As measured, V2O3 (R-3c) has a formation enthalpy of -290 kcal/mol (298 K). revPBE+D3 gives corundum-type V2O3 in R-3c a formation energy per atom of -2.15 eV atom⁻¹.
r²SCANh gives T′-Nd2CuO4 in I4/mmm a formation energy per atom of -2.86 eV atom⁻¹.
r²SCANh gives defect chalcopyrite ZnIn2Te4 a formation energy per atom of -0.55 eV atom⁻¹.
PBE0 gives K2Te in Fm-3m a formation energy per atom of -1.17 eV atom⁻¹.
LDA predicts that zircon-type EuVO4 has a formation energy per atom of -3.05 eV atom⁻¹.
LDA predicts that B20 RuGe in P213 has a formation energy per atom of -0.30 eV atom⁻¹.
In experiments on GaF3 (R-3c), the formation enthalpy is -1163 kJ/mol (298 K). LAK gives α-GaF3 a formation energy per atom of -3.03 eV atom⁻¹.
RPBE gives monoclinic Cs2Hg3I8 (cesium mercury iodide) in Cm (remark: it relaxed far from the starting structure) a formation energy per atom of -0.70 eV atom⁻¹.
In experiments on LaOCl (P4/nmm), the formation enthalpy is -1011 kJ/mol. r²SCAN+D4 predicts that tetragonal LaOCl in P4/nmm has a formation energy per atom of -3.58 eV atom⁻¹.
r2SCAN predicts that orthorhombic Cs2CdSn3Se8 (cesium cadmium tin selenide) in P212121 has a formation energy per atom of -0.80 eV atom⁻¹.
Experimentally, ZrPd (Cm) has a formation enthalpy of -122.6 kJ/mol (high-temperature mixing calorimetry at 1400 K). MS2 predicts that ZrPd in Cmcm has a formation energy per atom of -0.67 eV atom⁻¹.
In experiments on Ba(IO3)2·H2O (C2/c), the formation enthalpy is -1337 kJ/mol for Ba(IO3)2(H2O) (monoclinic, 298 K). rVV10 gives monoclinic Ba(IO3)2·H2O in C2/c a formation energy per atom of -1.17 eV atom⁻¹.